Calculated properties

| Formula | Symmetry | System | Method | Cell volume per atom [Å³/atom] | measured |
|---|---|---|---|---|---|
| cubic CaIn2O4 | #227 | biaxially strained by -2.4% in the (001) plane | PBEsol | 14.0 | - |
| monoclinic HfSnO4 | #15 | biaxially strained by +1.5% in the (100) plane | r2SCAN | 11.6 | - |
| scheelite-type BaMoO4 | #88 | - | PET-MAD-S 1.6 (machine-learned potential) | 16.8 | volume = 16.67 Å³/atom (298 K, diffraction) |
| cubic Au | #225 | - | EAM (force field) | 16.9 | volume = 16.88 Å³/atom (293 K, diffraction) |
| monoclinic BiGaO3 | #8 | under an applied pressure of 12 GPa | r2SCAN | 11.7 | - |
| tetragonal Tl2CdSnTe4 | #121 | - | SOGGA11 | 48.6 | - |
| tetragonal SrInAlTe4 | #125 | - | PBEsol | 33.8 | - |
| orthorhombic Mg2SnO4 | #55 | - | rigid-ion Morse (force field) | 11.2 | - |